First-principles data

BiSbSe2Te, two-dimensional crystal, two layers, parallel, Se over Se by HSEsol -> calculated band gap 1.11 eV
WS2 (tungsten(IV) sulfide), two-dimensional crystal, two layers, turned 180°, S over a hollow by hybrid DFT (HSE06) -> calculated band gap 1.98 eV
GaCuSeS in I212121, 1 + 1 superlattice by DFT (r2SCAN) -> calculated band gap 0.69 eV [observed: GaCuSeS (I-42d): optical gap = 1.92 eV (absorption)]
Rh2YLaAs2 in Imm2, 1 + 1 superlattice by DFT (PBEsol) -> calculated band gap 0.00 eV
Sb2SSeI2 in Pmn21 by HSE06@PBE -> calculated band gap 2.10 eV
Ga2AsP in P-4m2 by HSE06@PBE -> calculated band gap 1.58 eV [observed: Ga2AsP (alloy, F-43m): band gap = 2.0 eV (300 K)]
Ca2AsH in P4/mmm by hybrid DFT (HSE06) (remark: doubtful: the step to a band edge, which was taken from another method's bands, may not hold here) -> calculated band gap 0.20 eV
GaInSeTe, two-dimensional crystal, two layers, turned 180°, Se over a hollow by PBE+D4 -> calculated band gap 0.99 eV
SnTiO4 in Cmmm, 1 + 1 superlattice by PBE0 -> calculated band gap 3.96 eV
SnCu2Ag in P3m1 by PBE+D3(BJ)+SOC -> calculated band gap 0.00 eV
InSe, sheet, two layers, turned 180°, Se over In by hybrid DFT (HSE06) -> calculated band gap 1.84 eV
BiSbSeTe2, sheet, two layers, parallel, Te over Bi by PBE+D3(BJ) -> calculated band gap 0.44 eV
WSTe in P63mc by GW (G0W0@PBE) -> calculated band gap 0.80 eV
NbTaSi4 in F222 by DFT (PBE) -> calculated band gap 0.00 eV
WSeTe, two-dimensional crystal, two layers, turned 180°, Te over Se by HSE06@PBE -> calculated band gap 1.32 eV
MgInSiN3 in Cc by HSE06@PBE -> calculated band gap 3.26 eV
WTiTa2C2N2 in P3m1, 2 + 2 superlattice by DFT (PBE) -> calculated band gap 0.00 eV
GeSe2, sheet, two layers, parallel, Se over Se by r²SCAN+D3(BJ) -> calculated band gap 0.16 eV
Mg4SSeTe2 in P4mm by DFT-LDA -> calculated band gap 0.88 eV
WSSe, two-dimensional crystal, two layers, turned 180°, S over Se by DFT-LDA -> calculated band gap 1.16 eV
tetragonal barium metatitanate in P4mm by revPBE -> calculated band gap 1.75 eV [observed: band gap = 3.3 eV (n-type)]
TiNiSi in F-43m by DFT (PBEsol) -> calculated band gap 0.76 eV
Ta2LuLaO8 in C2, 1 + 1 superlattice by DFT (PBE) -> calculated band gap 4.00 eV
WO2 (tungsten(IV) oxide), two-dimensional crystal, two layers, turned 180°, O over W by PBE0@PBE -> calculated band gap 2.72 eV